{"formula": "UBaO₃", "sg": "Pnma, no. 62", "xc": "r²SCAN", "elongation of the equilibrium crystal habit": 1.02, "equilibrium morphology flatness": 1.02, "average surface energy of the equilibrium crystal shape [J/m^2]": 0.717, "formation energy of a 5 nm nanoparticle [eV/atom]": -3.314}
{"formula": "Mo₂CaO₄(111) surface", "sg": "Fd-3m, no. 227", "xc": "r²SCAN+U+rVV10", "surface energy per unit area [J/m^2]": 1.78}
{"formula": "Sr2GaSbO6", "sg": "I4/m", "xc": "HSE", "computed E_g (direct) [eV]": 3.21, "computed E_g^SOC [eV]": 3.20, "experimental value": "band gap 3.52 eV (powder, 295 K, diffuse reflectance)"}
{"formula": "DyClF₂(001) surface", "sg": "P2₁/m, no. 11", "xc": "HSE06, as a correction to r²SCAN+rVV10", "remark": "4f levels left out", "ionization energy (HSE06) [eV]": 9.22, "hybrid-functional (HSE06) electron affinity at the most stable facet [eV]": 2.38}